HfNbRuZn in No. 139, +2.25% shear strain between [001] and [110] by r²SCAN => density of states within about 0.2 eV of the Fermi level 0.676 states/eV per atom, energy relative to the unstrained cell 1.555 meV/atom, shear stress 1.378 GPa
Ta₅Rh in No. 12 by HISS => density of states within about 0.2 eV of the Fermi level 0.447 states/eV per atom
Sb₃AlN₃P in No. 156 by HSE => density of states within about 0.2 eV of the Fermi level 0.075 states/eV per atom
TaCuGe in No. 194, on the lattice of ZrCuGe by GGA-PBEsol => density of states within about 0.2 eV of the Fermi level 0.453 states/eV per atom, Drude plasma energy (mean over directions) 3.264 eV, Drude plasma energy (in the basal plane) 2.753 eV, Drude plasma energy (along c) 4.097 eV, resistivity times mean free path, ρλ (mean over directions) 18.61 10⁻¹⁶ Ω m², resistivity times mean free path, ρλ (in the basal plane) 23.86 10⁻¹⁶ Ω m²
MnNi₅P in No. 123 by HSE => density of states within about 0.2 eV of the Fermi level 0.247 states/eV per atom, spin polarisation near the Fermi level -6.67 %, largest spin moment on one atom 4.138 μB
HfZn₂ in No. 164 by r²SCAN => density of states within about 0.2 eV of the Fermi level 0.354 states/eV per atom, Drude plasma energy (mean over directions) 3.502 eV, Drude plasma energy (in the basal plane) 3.704 eV, Drude plasma energy (along c) 3.059 eV, resistivity times mean free path, ρλ (mean over directions) 21.11 10⁻¹⁶ Ω m², resistivity times mean free path, ρλ (in the basal plane) 19.12 10⁻¹⁶ Ω m²
ZnScS₂ in No. 166 by AM05 => density of states within about 0.2 eV of the Fermi level 0.555 states/eV per atom, mean Fermi velocity 3.150 10⁵ m/s
Mn₃Pt in No. 221 by optB88-vdW => density of states within about 0.2 eV of the Fermi level 1.234 states/eV per atom, mean Fermi velocity 3.523 10⁵ m/s, spin polarisation near the Fermi level 15.41 %, largest spin moment on one atom 0.501 μB [measured: ordered moment = 3 μB (for Mn, give or take 0.3, at 77 K, by neutron diffraction, on a powder)]
Cu2VTeS3 in Cm, +1.5% biaxial strain in the (001) plane, other dimensions held by mBEEF => density of states within about 0.2 eV of the Fermi level 0.556 states/eV per atom
W2SiC in Imm2 by r2SCAN+SOC => density of states within about 0.2 eV of the Fermi level 0.222 states/eV per atom, mean Fermi velocity 4.652 10⁵ m/s
RuRh₂Pt in No. 119 by r2SCAN+rVV10 => density of states within about 0.2 eV of the Fermi level 1.160 states/eV per atom, mean Fermi velocity 4.635 10⁵ m/s
Zr₆NiGa₂ in No. 189, at 4 GPa by optB88-vdW => density of states within about 0.2 eV of the Fermi level 1.098 states/eV per atom